Computed values

compound	symmetry	system	experiment	method	net spin moment [μB per atom]
Cs2MoOF5	I4mm	-	-	DFT (LDA)	0.11
fluorite-type ErH2	-	-1% biaxial strain in the (110) plane	-	LDA+U	0.98
B19 TiAu	Pmma	+1.5% biaxial strain in the (001) plane	-	MS-PBEl	0.57
PdRhCo3	Cmmm	-	-	DFT-r2SCAN	1.38
cobalt tin iodide CoSn2I6	C2/m	on the lattice of CoPb2I6	-	DFT (LDA)	0.33
Heusler FeCo2Ga	-	-	saturation moment per atom 1.292 μB	DFT (LDA)	1.26
CaCrOSe	Pmn21	on the lattice of CaCrOS	-	DFT-PBEsol	0.00
Mn2FeCoHfZrSi4	P2	-	-	DFT-PBEsol	0.47